Pb2CuF6 (No. 63)
functional: a learned potential, harmonic, on a structure that the potential relaxed and DFT didn't
lowest optical phonon at Γ (negative if imaginary) by a learned potential: -86 cm⁻¹
highest phonon at Γ without the LO shift by a learned potential: 542 cm⁻¹
lowest phonon among the waves that double the cell (negative if imaginary) by a learned potential: -176 cm⁻¹
most imaginary phonon (negative, or 0 if there is none) by a learned potential: -176 cm⁻¹
top of the phonon spectrum by a learned potential: 558 cm⁻¹

La(SeO4)Br (No. 12)
functional: a learned potential, harmonic, on a structure that the potential relaxed and DFT didn't
lowest optical phonon at Γ (negative if imaginary) by a learned potential: 40 cm⁻¹
highest phonon at Γ without the LO shift by a learned potential: 961 cm⁻¹
lowest phonon among the waves that double the cell (negative if imaginary) by a learned potential: 14 cm⁻¹
most imaginary phonon (negative, or 0 if there is none) by a learned potential: -12 cm⁻¹
top of the phonon spectrum by a learned potential: 1009 cm⁻¹

lanthanum cobaltite (No. 2)
functional: PET-OMat, harmonic, on a structure that the potential relaxed and DFT didn't
lowest optical phonon at Γ (negative if imaginary) by a learned potential: 80 cm⁻¹
highest phonon at Γ without the LO shift by a learned potential: 507 cm⁻¹
lowest phonon among the waves that double the cell (negative if imaginary) by a learned potential: 69 cm⁻¹
most imaginary phonon (negative, or 0 if there is none) by a learned potential: 0 cm⁻¹
top of the phonon spectrum by a learned potential: 507 cm⁻¹
mean phonon frequency by a learned potential: 270 cm⁻¹
experimental value: LaCoO3 (R-3c): highest zone-centre phonon = 677 cm⁻¹ (Raman)

(CNCl)4(CCl4) (No. 82)
functional: a learned potential, harmonic, on a structure that the potential relaxed and DFT didn't
lowest optical phonon at Γ (negative if imaginary) by a learned potential: 30 cm⁻¹
highest phonon at Γ without the LO shift by a learned potential: 2245 cm⁻¹
lowest phonon among the waves that double the cell (negative if imaginary) by a learned potential: -8 cm⁻¹
top of the phonon spectrum by a learned potential: 2248 cm⁻¹

Pb3O4 (Pbam)
functional: PET-MAD, harmonic (on a structure that the potential relaxed and DFT didn't)
lowest optical phonon at Γ (negative if imaginary) by a learned potential: 41 cm⁻¹
highest phonon at Γ without the LO shift by a learned potential: 527 cm⁻¹
lowest phonon among the waves that double the cell (negative if imaginary) by a learned potential: 24 cm⁻¹
most imaginary phonon (negative, or 0 if there is none) by a learned potential: 0 cm⁻¹
top of the phonon spectrum by a learned potential: 532 cm⁻¹
mean phonon frequency by a learned potential: 240 cm⁻¹
experimental value: Pb3O4 (minium, P42/mbc): highest zone-centre phonon = 548 cm⁻¹ (powder, 295 K, micro-Raman)

manganese niobate (No. 136)
functional: a learned potential, harmonic, on a structure that the potential relaxed and DFT didn't
lowest optical phonon at Γ (negative if imaginary) by a learned potential: -126 cm⁻¹
highest phonon at Γ without the LO shift by a learned potential: 873 cm⁻¹
lowest phonon among the waves that double the cell (negative if imaginary) by a learned potential: -138 cm⁻¹
most imaginary phonon (negative, or 0 if there is none) by a learned potential: -138 cm⁻¹
top of the phonon spectrum by a learned potential: 877 cm⁻¹

Ca2Ni3F12 (No. 148)
functional: a learned potential, harmonic, on a structure that the potential relaxed and DFT didn't
lowest optical phonon at Γ (negative if imaginary) by a learned potential: 88 cm⁻¹
highest phonon at Γ without the LO shift by a learned potential: 700 cm⁻¹
lowest phonon among the waves that double the cell (negative if imaginary) by a learned potential: 45 cm⁻¹
top of the phonon spectrum by a learned potential: 718 cm⁻¹
mean phonon frequency by a learned potential: 305 cm⁻¹
ratio of the lowest phonon gap's upper edge to its lower (1 if there is no gap) by a learned potential: 1.08

Li3Fe5Mo2O10 (No. 2)
functional: PET-OMat, harmonic, on a structure that the potential relaxed and DFT didn't
lowest optical phonon at Γ (negative if imaginary) by a learned potential: 106 cm⁻¹
highest phonon at Γ without the LO shift by a learned potential: 640 cm⁻¹
lowest phonon among the waves that double the cell (negative if imaginary) by a learned potential: 62 cm⁻¹
most imaginary phonon (negative, or 0 if there is none) by a learned potential: 0 cm⁻¹
top of the phonon spectrum by a learned potential: 641 cm⁻¹
mean phonon frequency by a learned potential: 302 cm⁻¹

LiLaSnP2 (Pnma)
functional: PET-MAD, harmonic (on a structure that the potential relaxed and DFT didn't)
lowest optical phonon at Γ (negative if imaginary) by a learned potential: 52 cm⁻¹
highest phonon at Γ without the LO shift by a learned potential: 429 cm⁻¹
lowest phonon among the waves that double the cell (negative if imaginary) by a learned potential: 34 cm⁻¹
most imaginary phonon (negative, or 0 if there is none) by a learned potential: 0 cm⁻¹
top of the phonon spectrum by a learned potential: 429 cm⁻¹
mean phonon frequency by a learned potential: 194 cm⁻¹

KScBr4 (No. 13)
functional: PET-MAD, harmonic (on a structure that the potential relaxed and DFT didn't)
lowest optical phonon at Γ (negative if imaginary) by a learned potential: 11 cm⁻¹
highest phonon at Γ without the LO shift by a learned potential: 279 cm⁻¹
lowest phonon among the waves that double the cell (negative if imaginary) by a learned potential: -5 cm⁻¹
top of the phonon spectrum by a learned potential: 308 cm⁻¹

molybdenum trioxide (No. 40)
functional: a learned potential, harmonic, on a structure that the potential relaxed and DFT didn't
lowest optical phonon at Γ (negative if imaginary) by a learned potential: 102 cm⁻¹
highest phonon at Γ without the LO shift by a learned potential: 1022 cm⁻¹
lowest phonon among the waves that double the cell (negative if imaginary) by a learned potential: 47 cm⁻¹
most imaginary phonon (negative, or 0 if there is none) by a learned potential: 0 cm⁻¹
top of the phonon spectrum by a learned potential: 1033 cm⁻¹
mean phonon frequency by a learned potential: 415 cm⁻¹
experimental value: MoO3 (Pnma): highest zone-centre phonon = 1004 cm⁻¹ (298 K, b_u Mo-O1 stretch, infrared spectroscopy)

LaNi2SbO6 (No. 176)
functional: PET-OMat, harmonic (on a structure that the potential relaxed and DFT didn't)
lowest optical phonon at Γ (negative if imaginary) by a learned potential: 51 cm⁻¹
highest phonon at Γ without the LO shift by a learned potential: 652 cm⁻¹
lowest phonon among the waves that double the cell (negative if imaginary) by a learned potential: 33 cm⁻¹
most imaginary phonon (negative, or 0 if there is none) by a learned potential: 0 cm⁻¹
top of the phonon spectrum by a learned potential: 654 cm⁻¹
mean phonon frequency by a learned potential: 332 cm⁻¹